{"formula": "BaYLiS3", "sg": "P21/m", "xc": "LAK", "electron effective mass [electron masses]": 0.50}
{"formula": "CsHgNO3Cl2", "sg": "P63/mmc", "xc": "MACE-MPA-0 (machine-learned potential)", "formation energy [eV per atom]": -1.02}
{"formula": "TaNbPd6", "sg": "P21/m", "xc": "GGA-PBEsol", "volume [Å³ per atom]": 15.0}
{"formula": "SiSeS", "sg": "P4/mbm", "xc": "SevenNet-l3i5 (machine-learned potential)", "remark": "doubtful: it relaxed to a cell whose proportions differ from the given one's by over 8%", "volume [Å³ per atom]": 19.1}
{"formula": "AgAlTiTe4", "sg": "I-4", "xc": "MACE-MPA-0 (machine-learned potential)", "bulk modulus [GPa]": 16}
{"formula": "Nb3SnGe5", "sg": "C2", "xc": "PBEsol+DMFT", "largest lasting moment of a d shell in the paramagnet [μB]": 0.077, "largest instantaneous moment of a d shell [μB]": 1.740, "mass enhancement of the quasiparticles": 1.083}
{"formula": "C5H5Cl3Ti", "sg": "P21/m", "case": "at 0.5 GPa", "xc": "DFT-LDA", "remark": "doubtful", "hole mass (harmonic mean over directions) [m_e]": 3.839}
{"formula": "FePdPtAu5", "sg": "Pmm2", "xc": "EAM (force field)", "remark": "not the ground state", "bulk modulus [GPa]": 182}
{"formula": "Sc4ZrTaCo6", "sg": "I4/mmm", "xc": "HSE", "magnetic moment [μB per atom]": 0.28}
{"formula": "C8O4Se2", "sg": "Pnnm", "xc": "revM11", "calculated band gap [eV]": 7.17}
{"formula": "C15 HfW2", "sg": "Fd-3m", "xc": "HSE", "lowest optical phonon at the zone centre (negative if imaginary) [cm⁻¹]": 135.5}
{"formula": "Na2FeH4", "sg": "Fmmm", "case": "spins 120° spiral", "xc": "r²SCAN", "density of states within about 0.4 eV of the Fermi level [states/eV per atom]": 0.142, "largest spin moment on one atom [μB]": 1.263}
{"formula": "C5N4", "sg": "R3c", "case": "+2.25% shear strain between [1-100] and [11-20]", "xc": "HSE06+D3", "remark": "doubtful", "hole mass (harmonic mean over directions) [m_e]": 3.732}
{"formula": "K2UF6", "sg": "P-62m", "lab value": "volume = 15.49 Å³/atom (diffraction)", "xc": "BEEF-vdW", "volume [Å³ per atom]": 16.5}
{"formula": "ScAgGa", "sg": "P-6m2", "xc": "r²SCAN", "volume [Å³ per atom]": 18.4}
{"formula": "MgCdS2", "sg": "P3m1", "xc": "DFT-LDA", "remark": "doubtful: it includes the strain energy of another functional's geometry", "energy relative to the Pmc21 order [meV/atom]": 2.136}
{"formula": "Y3LuS4Te2", "sg": "P-1", "case": "P-1 order with 43% unlike pairs", "xc": "optB88-vdW", "remark": "doubtful: it includes the strain energy of another functional's geometry", "energy relative to the C2 order [meV/atom]": 0.615}
{"formula": "caesium hexafluoroplatinate(IV)", "sg": "P-3m1", "xc": "GGA-PBEsol", "volume [Å³ per atom]": 18.4}
{"formula": "CuSc2AlO5", "sg": "P3m1", "xc": "LDA (VWN)", "remark": "doubtful: the gap is so narrow that the bands may be crossed or inverted", "calculated band gap [eV]": 0.14}
{"formula": "Ni2Ag2In5Bi", "sg": "P3m1", "xc": "PBEsol+DMFT", "largest lasting moment of a d shell in the paramagnet [μB]": 0.078, "largest instantaneous moment of a d shell [μB]": 0.961, "mass enhancement of the quasiparticles": 1.139}
{"formula": "TaCo", "sg": "Pnma", "xc": "PET-OMat-S (machine-learned potential)", "shear modulus (Hill average) [GPa]": 75.72, "Young's modulus (Hill average) [GPa]": 204.1, "Poisson's ratio (Hill average)": 0.347, "longitudinal speed of sound in a polycrystal [km/s]": 4.833, "transverse speed of sound in a polycrystal [km/s]": 2.337, "elastic Debye temperature [K]": 321.7}
{"formula": "Mg2YAsO6", "sg": "R3", "case": "R3 order with 54% unlike pairs", "xc": "HSE", "energy relative to the R3 order with 100% unlike pairs [meV/atom]": -31.44}
{"formula": "InAlS3", "sg": "R3c", "case": "+1% biaxial strain in the (0001) plane", "xc": "MACE-MPA-0 (machine-learned potential)", "volume [Å³ per atom]": 20.1}
{"formula": "HfAu4Zn", "sg": "C2/m", "xc": "r²SCAN", "remark": "without LO-TO splitting", "highest zone-center phonon [cm⁻¹]": 165}